Q: What does DFT-PBEsol give for orthorhombic Na$_{3}$AsS$_{4}$ (Pmn2$_{1}$)?
A: The calculated energy gap is 1.76 eV.

Task: estimate the DFT-HSE06 result for orthorhombic YSBr (Pmmn).
Answer: calculated energy gap 3.92 eV

Q: What does r2SCAN+rVV10 give for monoclinic Ba$_{2}$MgCd$_{2}$As$_{4}$ (C2/m)?
A: The calculated energy gap is 0.24 eV.

Q: What does DFT-HSE06 give for tetragonal CsRb(N$_{3}$)$_{2}$ (P4/mbm)?
A: The calculated energy gap is 5.26 eV.

Q: What does r2SCAN+U+rVV10 give for monoclinic Rb$_{2}$MnVBr$_{6}$ (P2$_{1}$/c)?
A: The calculated energy gap is 2.31 eV.

Q: What does DFT-r2SCAN give for monoclinic V$_{3}$Ni$_{4}$P$_{4}$ (Pm)?
A: The calculated energy gap is 0.00 eV.

Q: What does DFT-HSE06 give for InCl (Fm-3m)?
A: The calculated energy gap is 1.85 eV.

Q: What does DFT-PBEsol give for orthorhombic CaMg$_{4}$Pd (Cmcm)?
A: The calculated energy gap is 0.00 eV.

Task: estimate the DFT-HSE06 result for monoclinic La$_{2}$MgTiO$_{6}$ (P2$_{1}$/m).
Answer: calculated energy gap 4.55 eV

Q: What does r2SCAN+rVV10 give for tetragonal MnNbO$_{4}$ (I4$_{1}$md)?
A: The calculated energy gap is 1.06 eV.

Task: estimate the DFT-r2SCAN result for orthorhombic KPdH$_{2}$ (Cmcm).
Answer: calculated energy gap 0.00 eV

Task: estimate the DFT-HSE06 result for AgNO3·H2O (C2).
Answer: calculated energy gap 3.37 eV

Task: estimate the DFT-HSE06 result for trigonal SnPBr (P3m1).
Answer: calculated energy gap 2.29 eV

Task: estimate the DFT-HSE06 result for cubic Zn(CN)$_{2}$ (P$\bar{4}$3m).
Answer: calculated energy gap 7.70 eV

Task: estimate the DFT-HSE06 result for rhombohedral MgGeF$_{6}$ (R$\bar{3}$).
Answer: calculated energy gap 8.73 eV

Q: What does DFT-HSE06 give for orthorhombic LaTeBr (Pmmn)?
A: The calculated energy gap is 2.66 eV.

Q: What does DFT-HSE06 give for orthorhombic CdTi$_{2}$O$_{5}$ (Cmcm)?
A: The calculated energy gap is 4.23 eV.

Q: What does DD-r2SCANH with spin-orbit coupling give for Ruddlesden-Popper Ba$_{2}$ZrO$_{4}$ (I4/mmm)?
A: The calculated energy gap is 5.65 eV.

Task: estimate the r2SCAN+rVV10 result for rhombohedral InGeSe$_{3}$ (R$\bar{3}$).
Answer: calculated energy gap 1.04 eV

Task: estimate the DFT-HSE06 result for monoclinic Hg$_{3}$BrF$_{5}$ (Cm).
Answer: calculated energy gap 1.13 eV

Q: What does DFT-HSE06 give for rhombohedral GeAsSe (R$\bar{3}$m)?
A: The calculated energy gap is 0.00 eV.

Q: What does DFT-HSE06 give for rhombohedral CaAgCl$_{3}$ (R3c)?
A: The calculated energy gap is 4.28 eV.

Task: estimate the DFT-HSE06 result for trigonal CaMg$_{2}$As$_{2}$ (P$\bar{3}$m1).
Answer: calculated energy gap 1.91 eV

Task: estimate the DFT-HSE06 result for rhombohedral CaPbTi$_{2}$O$_{6}$ (R3).
Answer: calculated energy gap 3.53 eV

Q: What does DFT-HSE06 give for tetragonal BiPaO$_{4}$ (I4$_{1}$/amd)?
A: The calculated energy gap is 3.45 eV.

Q: What does DFT-HSE06 give for rhombohedral Li$_{4}$CeSn$_{2}$ (R$\bar{3}$m)?
A: The calculated energy gap is 0.00 eV.

Q: What does DFT-HSE06 give for orthorhombic TlAgSe (Cmce)?
A: The calculated energy gap is 0.82 eV.

Q: What does DFT-HSE06 give for α-P$_{3}$N$_{5}$ (C2/c)?
A: The calculated energy gap is 5.09 eV.
When P3N5 (amorphous) is measured, the optical gap is 5.1 eV (film, approximate value).

Task: estimate the DFT-HSE06 result for sulvanite (Cu$_{3}$VS$_{4}$).
Answer: calculated energy gap 2.03 eV
Experimentally, Cu3VS4 (P-43m) has a band gap of 1.3 eV (infrared absorption edge).

Task: estimate the rev-vdW-DF2 result for orthorhombic PbIBr (Aem2).
Answer: calculated energy gap 2.32 eV

Task: estimate the DFT-HSE06 result for tetragonal SrMg$_{2}$As$_{2}$ (I4/mmm).
Answer: calculated energy gap 1.03 eV

Q: What does DFT-HSE06 give for rhombohedral CsGeF$_{3}$ (R3m)?
A: The calculated energy gap is 4.90 eV.